Within r2SCAN meta-GGA, MoWO6 (P4/mmm) (remark: doubtful: it includes the strain energy of another functional's geometry) is found to have a formation energy of -2.11 eV/atom. Within r2SCAN meta-GGA, TaNb4N5 (C2/m) is found to have a formation energy of -1.17 eV/atom. Bi2Th (P4/nmm) was studied in LAK (remark: doubtful: it includes the strain energy of another functional's geometry), where its formation energy equals -0.51 eV/atom. Ga2ScAlO6 (R3) (R3 order with 88% unlike pairs) was studied in SevenNet-0 (machine-learned potential), where its formation energy equals -2.55 eV/atom. Within MACE-MPA-0+D3(BJ) (machine-learned potential), Zn2MgTe3 (P3m1) is found to have a formation energy of -0.51 eV/atom. zinc germanium dinitride (ZnGeN2) (P2_1/c) was studied in PBE+D3 (remark: doubtful: it includes the strain energy of another functional's geometry), where its formation energy equals -0.33 eV/atom. GaIn5P6 (P31m) was studied in DFT (PBEsol), where its formation energy equals -0.23 eV/atom. Within PBE+U, NiCrO3 (R-3) is found to have a formation energy of -1.68 eV/atom. zinc-blende niobium mononitride was studied in r2SCAN meta-GGA, where its formation energy equals -0.86 eV/atom. As measured, NbN (phase not stated) has a formation enthalpy of -56.2 kcal/mol (298 K). InAgTe2 (P-421m) was studied in r2SCAN meta-GGA, where its formation energy equals -0.22 eV/atom. Measurements on InAgTe2 (I-42d) find a formation enthalpy of -115 kJ/mol (at 298 K, by electromotive force measurements). scandium orthotantalate (ScTaO4) (P-4m2) was studied in r2SCAN meta-GGA, where its formation energy equals -3.34 eV/atom. SnPdAg (I4/mmm) was studied in DFT (PBE) (remark: doubtful: it includes the strain energy of another functional's geometry), where its formation energy equals -0.23 eV/atom.